First-principles data

According to LDA, a (001) slab of low cristobalite (SiO$_{2}$) (8.6 Å film) has a mean nearest-neighbor separation of 1.592 Å, a slab thickness between the outermost nuclei of 7.378 Å and a shortest interatomic distance of 1.522 Å.

At the PBEsol level, LaYSi [I4/mmm, tetragonal] shows an E$_{form}$ of -0.56 eV per atom.

According to PBE+D3(BJ), InGa$_{3}$Al$_{2}$As$_{4}$N$_{2}$ [Cm, monoclinic] (remark: doubtful: it includes the strain energy of another functional's geometry) has an E$_{form}$ of -0.26 eV per atom.

According to RPBE, anatase HfO2 [I41/amd] (remark: doubtful: it includes the strain energy of another functional's geometry) has an E$_{form}$ of -3.28 eV per atom. Measurements on HfO2 (phase not stated) find a formation enthalpy of -266 kcal/mol (298 K).

According to HSE06@PBE, Ge$_{5}$SiN$_{8}$ [I-4, tetragonal] has a calculated maximum bandgap in the neighbourhood of the Fermi energy of 3.419 eV and a calculated HOMO-LUMO energy gap ΔE$_{HL}$ of 3.419 eV.

According to AM05, Ca2PI [R-3m] (remark: doubtful: it includes the strain energy of another functional's geometry) has an E$_{form}$ of -1.53 eV per atom.

According to MS2, the 2H-AlP(10-10) surface (10.0 Å film) has an ionization potential of 5.95 eV.

According to PET-OMAD-S (machine-learned potential), the In$_{2}$NP(11-20) surface [P3m1, trigonal] (7.6 Å film) has a surface energy of 0.49 J m-2.

At the TPSS level, a Hg-for-In substitution in Al$_{2}$ScInN$_{4}$ [R3m, rhombohedral] (1 in 4) shows a calculated maximum bandgap in the neighbourhood of the Fermi energy of 1.552 eV and a calculated HOMO-LUMO energy gap ΔE$_{HL}$ of 0.000 eV.

According to PBEsol, Ga substituting for Zn (next to 3 S and 1 Te) in Zn2STe [R3m] (7.14% Ga) has a lattice constant a of 4.079 Å, a length of lattice vector c of 19.78 Å, a ⟨d$_{NN}$⟩ (dopant site, 4-fold coordination) of 2.613 Å and a per-atom volume change ΔV/V$_{0}$ of 1.368 %.

According to PBE, Zr substituting for Ti in TiW7 [P2/m] (1 in 4) has a lattice constant a of 2.773 Å, a unit-cell edge length b of 4.501 Å, a length of lattice vector c of 10.45 Å, a ⟨d$_{NN}$⟩ (dopant site, 8-fold coordination) of 2.800 Å and a per-atom volume change ΔV/V$_{0}$ of 0.924 %.

At the LDA level, the (001) surface of gamma-TiCu [P4/nmm] (11.7 Å film) shows a calculated E$_{gap}$ of 0.00 eV.

At the PW91 level, SnGeSc₂Te₅ [Cm] (remark: doubtful: it includes the strain energy of another functional's geometry) shows an E$_{form}$ of -0.72 eV per atom.

According to MACE-MPA-0 (machine-learned potential), a neutral Ta vacancy (site 2 of 4) in Ta4C3 [R3m] (28-atom cell, C-rich) has an E$_{form}$ of 3.03 eV.

At the PBE level, PdAuSn$_{8}$ [C222, orthorhombic] (remark: doubtful) shows a mean density of states in a window of roughly ±0.2 eV centred on E$_{F}$ of 0.449 states/eV per atom.

At the PBE level, the WMo(010) surface [Cmmm, orthorhombic] (4.5 Å film) shows an E$_{vac}$ − E$_{F}$ of 4.46 eV.

According to PBE0, Mg$_{2}$CdCl$_{6}$ [P-31m, trigonal] (remark: doubtful: it includes the strain energy of another functional's geometry) has an enthalpy of mixing ΔH$_{mix}$ from the P-3m1 end members MgCl$_{2}$ and CdCl$_{2}$ of 6.392 meV per atom.

According to r²SCAN, hexagonal Laves phase CaMg$_{2}$ has a mean density of states in a window of roughly ±0.4 eV centred on E$_{F}$ of 0.603 states/eV per atom.

According to r²SCAN, an isolated sheet of TiCrS$_{4}$ [P2/m, monoclinic] (2 layers) has a mean density of states in a window of roughly ±0.2 eV centred on E$_{F}$ of 0.306 states/eV per atom, a spin polarisation near the Fermi level of 65.45 % and a max. atomic spin moment m$_{s}$ of 2.580 μ_B.

At the LDA level, the (11-20) surface of Au3AgIn [P3m1] (9.2 Å film) shows a mean density of states in a window of roughly ±0.2 eV centred on E$_{F}$ of 0.344 states/eV per atom.

According to PBE, hcp Tb [P63/mmc] (remark: not the ground state) has a net magnetization of 5.98 Bohr magnetons per atom. In experiments on Tb (P63/mmc), the saturation moment per atom is 9.34 μB (low-temperature saturation magnetization).

According to LDA, CoNiSi$_{4}$ [P4/mmm, tetragonal] has a mean density of states in a window of roughly ±0.2 eV centred on E$_{F}$ of 0.188 states/eV per atom.

According to SevenNet-l3i5 (machine-learned potential), the neutral Ni self-interstitial in beta-NiS (30-atom cell, Ni-rich) has an E$_{form}$ of 0.42 eV.

At the r²SCAN level, a vanadium-for-Ti substitution in HfTiC [Cmmm, orthorhombic] (1 in 8) shows a lattice constant a of 7.016 Å, a unit-cell edge length b of 7.671 Å, a length of lattice vector c of 3.238 Å, a ⟨d$_{NN}$⟩ (dopant site, 3-fold coordination) of 2.069 Å and a per-atom volume change ΔV/V$_{0}$ of -1.072 %.